Calculated properties

At the AM05 level, silver antimonate (space group #167) shows an atomic volume of 12.5 A^3/atom. Measurements on AgSbO3 (Fd-3m) find a volume of 13.44 Å³/atom (298 K, diffraction).

At the DFT-PBE level, cubic perovskite calcium titanium oxide shows an atomic volume of 11.8 A^3/atom. In the lab, CaTiO3 (Pnma) shows a volume of 11.17 Å³/atom (298 K, diffraction).

According to DFT-r2SCAN, Mg$_4$Zn$_3$O$_7$ (space group #12) has an atomic volume of 9.5 A^3/atom.

According to DFT-PBE, bismuth scandate (space group #161) has an atomic volume of 14.1 A^3/atom. As measured, BiScO3 (C2) has a volume of 13.73 Å³/atom (diffraction).